Compound, Space group, Case, Functional, Remark, Result, measured
Te2PtS6, C2/m, -0.75% [010] uniaxial strain, HSE06+D3, -, d_max from Pt to its first coordination shell 2.367 Å; avg. transverse strain εT 0.227 %, -
BaGdO6I, P312, -, SevenNet-0 (machine-learned potential), -, B0 71 GPa, -
RbIrBiO6, P312, -, vdW-DF-C09, -, theoretical bandgap energy 0.0 eV, -
K3VTe4, I-43m, -, vdW-DF3-opt2, -, electron effective mass 0.65 m₀, -
RbAsBr4, C2, -, PBEsol, -, average volume per atom 37 Å³/atom, -
PbB2Te4, I422, -, TASK, doubtful, electron effective mass 0.43 m₀, -
TaN, P63mc, -, r2SCAN, -, average volume per atom 13 Å³/atom, TaN (P6/mmm): volume = 11.31 Å³/atom (diffraction)
Hf2NbSnS8, P2/m, -, LDA, doubtful: it includes the strain energy of another functional's geometry, formation enthalpy -1.2 eV/atom, -
Co6AgRu2Al6, Fmmm, -, PBEsol, -, average volume per atom 12 Å³/atom, -
ZrPd5Ga, P4/mmm, +2% [001] uniaxial strain, r²SCAN+SOC, -, average volume per atom 16 Å³/atom, -
ZrTiTe4, Cmc21, at 1.5 GPa, rev-vdW-DF2, -, N(E) within ~0.4 eV of EF 0.625 states/eV per atom, -
Au2ZnSiSe4, Pmn2_1, -1% [001] uniaxial strain, r2SCAN, -, length of lattice vector a 7.818 Å; cell parameter along the b axis 7.476 Å; lattice parameter c 6.667 Å; ρ_calc 6.846 g cm⁻³; average nearest-neighbor distance 2.360 Å; shortest bond length from Zn to its first coordination sphere 2.432 Å, -
Pd9NiCu2, P4/mmm, -, PBEsol, -, ρ_calc 11.52 g cm⁻³; average nearest-neighbor distance 2.683 Å; length of lattice vector a 3.805 Å; lattice parameter c 11.39 Å; mean bond length between the Cu site and its 12 nearest neighbours 2.692 Å, -
CrGa2, P6/mmm, -, r2SCAN, -, net magnetization 1.1 μB per atom, -
TiNi4In3, I4/mmm, -, BEEF-vdW, -, formation enthalpy -0.2 eV/atom, -
VMo3Se7Te, P3m1, -, LDA, doubtful: the smearing may have much effect on the result, net magnetization 0.0 μB per atom, -
ordered In0.6Al0.3Ga0.1P, Pm, -4.5% equibiaxial strain in (100), r2SCAN, -, theoretical bandgap energy 1.0 eV, -
Cd2Gd, Fd-3m, at the lattice parameters of Mg2Gd, PBEsol, -, average nearest-neighbor distance 3.181 Å; mean bond length between the Cd site and its 6 nearest neighbours 3.008 Å, -
Cs3K2AuSb2, R-3m, -, PET-OMat-S (machine-learned potential), -, lowest Γ-point phonon frequency excluding acoustic modes (imaginary reported as negative) 32.28 cm^-1, -
CrNi6Si, P4/mmm, -, MS0, -, N(E) within ~0.2 eV of EF 0.864 states/eV per atom; spin polarisation near the Fermi level 1.80 %; largest atomic spin magnetic moment 2.373 Bohr magnetons, -
Ca4Ni4Al, C2/m, -, SevenNet-0 (machine-learned potential), -, average volume per atom 21 Å³/atom, -
ZrPo, P63/mmc, +1.5% uniaxial strain along [1-100], LDA, -, theoretical bandgap energy 0.0 eV, -
Li5AgS4, C2/m, -, r2SCAN, -, electron effective mass 0.52 m₀, -
ordered Sr2InHg3Sn1.5Ge2.5, Fmm2, -, rVV10, -, N(E) within ~0.4 eV of EF 0.315 states/eV per atom, -